compound; space group; theory; result; experiment
Na₂UPuTe₄; P2/m, no. 10; r2SCAN+rVV10; mean atomic volume 32.5 Å3/atom; -
LiRaVF₆; C2, no. 5; r2SCAN+U; magnetic polarization J 0.17 T; -
Sc₆Mg₅Tl; Cmmm, no. 65; r2SCAN meta-GGA; (ρλ)_max (worst transport axis) 26.1 ×10⁻¹⁶ Ω m²; -
Ca₆Bi₃P; P2₁/c, no. 14; r2SCAN+rVV10; "theoretical direct band gap 1.01 eV; bandgap calculated with spin–orbit coupling (SOC) 0.76 eV"; -
AlBO3; Pnma; r2SCAN meta-GGA; mean atomic volume 8.2 Å3/atom; AlBO3 (R-3c): volume 7.91 Å³/atom (diffraction)
CsLi₂TeCl; I4mm, no. 107; r2SCAN+SOC; "valence-band spin splitting 0.00 meV; conduction-band spin splitting Δ_c 0.00 meV"; -
TiPd4Zn3; I4/mmm; r2SCAN meta-GGA; bulk modulus B_0 164 GPa; -
Hf₃Zr₂In₂; C2/m, no. 12; r2SCAN meta-GGA; "interband contribution to ε_2 at 0.5 eV 64; interband contribution to ε_2 at 0.75 eV 53; interband contribution to ε_2 at 1 eV 41; interband contribution to ε_2 at 1.25 eV 30; interband contribution to ε_2 at 1.5 eV 27; interband contribution to ε_2 at 2 eV 22"; -
LaNb₄O₆; P4/mmm, no. 123; r2SCAN meta-GGA; "number of electrons in occupied 5d states per La atom 1.0; La 5d-band center vs. E_F (occupied states) -6.19 eV; number of electrons in occupied 4f states per La atom 0.3; La 4f-band center vs. E_F (occupied states) -3.42 eV; number of electrons in occupied 4d states per Nb atom 3.5; Nb 4d-band center vs. E_F (occupied states) -3.75 eV"; -
AgBi₃O₆; Cmc2₁, no. 36; r2SCAN meta-GGA; "mean Bader effective charge Q_B of Ag 0.86 e; mean Bader effective charge Q_B of Bi 2.04 e; mean Bader effective charge Q_B of O -1.17 e"; -
K₄Er(P₃O₉)₂Cl·3H₂O; P6₃/m, no. 176; r2SCAN shifted to the HSE06 gap; "index of refraction at 589 nm for light polarized perpendicular to the c-axis 1.56; refractive index along the c axis at 589 nm 1.60"; -
Zr₂Ti₂GeSi; P4mm, no. 99; r2SCAN meta-GGA; "volume dependence of the magnetic moment, ∂ln m/∂ln V 1.48; bulk modulus (K) 133 GPa"; -
Eu₆AsO₁₂; R3̄, no. 148; r2SCAN meta-GGA; "⟨V_Bader⟩(Eu) 14.9 Å^3; ⟨V_Bader⟩(As) 6.4 Å^3; ⟨V_Bader⟩(O) 13.8 Å^3"; -
RhVO₄; I4₁md, no. 109; r2SCAN shifted to the HSE06 gap; "theoretical offset of the absorption onset above the band gap 0.39 eV; direct absorption edge (α = 10 μm⁻¹) 1.96 eV; linear absorption coefficient (direct transitions, 589 nm) 38 per μm; limiting efficiency of a 0.5-micrometre-thick solar cell based on the direct absorption spectrum 22.4 %"; -
Nd2Si2O7; P21/c; r2SCAN meta-GGA; "elastic constant C11 250 GPa; elastic constant C12 47.2 GPa; elastic constant C13 57.8 GPa; elastic constant C22 191 GPa; elastic constant C23 70.0 GPa; elastic constant C33 251 GPa"; -
Sr₂Cu₄AlSi₃; P4̄m2, no. 115; r2SCAN meta-GGA; "real relative permittivity (n² − k²) at 633 nm -4.2; imaginary part of the dielectric function at 633 nm 12"; -